Simulation summary

compound & symmetry & theory & ε$_{∞}$ (r2SCAN) & expt. \\
\hline
SiTeS & Cc & DFT-r2SCAN & 6.57 & - \\
tetragonal Tl$_{2}$Si$_{3}$O$_{7}$ & P$\bar{4}$2$_{1}$m, #113 & DFT-r2SCAN & 3.39 & - \\
ZnBeS2 & I-42d & DFT-r2SCAN & 5.23 & - \\
tetragonal InO & I4/mmm, #139 & DFT-r2SCAN & 5.33 & - \\
rhombohedral Tm$_{2}$(CN$_{2}$)$_{3}$ & - & DFT-r2SCAN & 3.50 & - \\
monoclinic Ca$_{5}$Si$_{2}$N$_{6}$ & C2/m, #12 & DFT-r2SCAN & 4.77 & - \\
Ta3Ir4Al2Sb3 & Fmm2 & DFT-r2SCAN & 16.13 & - \\
rhombohedral KBa$_{7}$Bi$_{3}$Se$_{3}$ & R3, #146 & DFT-r2SCAN & 7.97 & - \\
triclinic Lu$_{7}$GeNb$_{7}$WO$_{32}$ & P1, #1 & DFT-r2SCAN & 4.82 & - \\
orthorhombic GeS & Pnma & DFT-r2SCAN & 11.43 & electronic permittivity 14.8 (along c) \\
rhombohedral RbScTeS & R$\bar{3}$m, #166 & DFT-r2SCAN & 6.52 & - \\
tetragonal AcNbO$_{4}$ & I4$_{1}$/a, #88 & DFT-r2SCAN & 4.02 & - \\
Ti2GeO6 & P42/mnm & DFT-r2SCAN & 5.96 & - \\
3C-SiC & - & DFT-r2SCAN & 6.51 & electronic permittivity 6.52 (3C, index squared extrapolated to zero photon energy, refractive index extrapolation) \\
tetragonal Sc$_{2}$IF$_{5}$ & P4/mmm, #123 & DFT-r2SCAN & 2.77 & - \\
orthorhombic InBF$_{4}$ & Pnma, #62 & DFT-r2SCAN & 2.57 & - \\